Calculated properties

* TiVO₄ [Pmn2₁]: AM05 mean density of states in a window of roughly ±0.4 eV centred on EF 0.353 states/eV per atom, spin polarisation in the vicinity of the Fermi level 86.00 %, largest local spin magnetic moment μ_spin 0.994 Bohr magnetons
* Mg₃Zn₂O₅ [I4/mmm], In_Mg center (site 1 of 2), 1 out of 15: DFT (r2SCAN) substitution energy 5.02 eV
* monoclinic InSe [C2/m], 2D slab, 4-layer stack: r²SCAN+D3(BJ) conduction band minimum below the vacuum level 3.99 eV; vs experimental value: InSe (layered, R3m): electron affinity = 4.45 eV (few layers)
* In₄AlAs₅ [Cm], neutral Va_As center (site 3 of 5), vs. pure elements, 30 atoms/cell: DFT-PBE (remark: doubtful) formation energy E_f 2.26 eV
* double perovskite Ba₂MgWO₆ [Fm3̄m], neutral Va_O center, 30-atom supercell: DFT (r2SCAN) (remark: doubtful) computed max. energy gap near EF 2.933 eV
* Al6P5As [Pmm2], neutral H interstitial, 24-atom cell: DFT (r2SCAN) (remark: doubtful) net spin magnetic moment per cell 0.082 Bohr magnetons, largest local spin magnetic moment μ_spin 0.010 Bohr magnetons
* ZrTiN [Pmn2₁]: DFT (LDA) mean density of states in a window of roughly ±0.2 eV centred on EF 0.515 states/eV per atom
* Ga4AlB3N4As4 [P3m1]: r²SCAN+rVV10 (remark: doubtful: it includes the strain energy of another functional's geometry) formation energy from the elements -0.32 eV/atom
* TiBr₂Cl₂ [C2]: DFT (LDA) (remark: doubtful: it includes the strain energy of another functional's geometry) enthalpy of mixing ΔH_mix from the C2/c end members TiCl₄ and TiBr₄ 3.266 meV/atom
* CrVO₃ [R32]: PW91 largest local spin magnetic moment μ_spin 2.500 Bohr magnetons
* Pb₂SnS₃ [P2₁/m], Al_Pb center (site 2 of 2), 1 out of 8: DFT-PBE substitution energy -0.06 eV
* Ta₃N₅(001) slab [Cmcm], 10.2 Å thick film: DFT-PBEsol IP 4.76 eV; vs experimental value: Ta3N5 (orthorhombic, Cmcm): ionisation energy = 6.2 eV (nanostructure, UPS)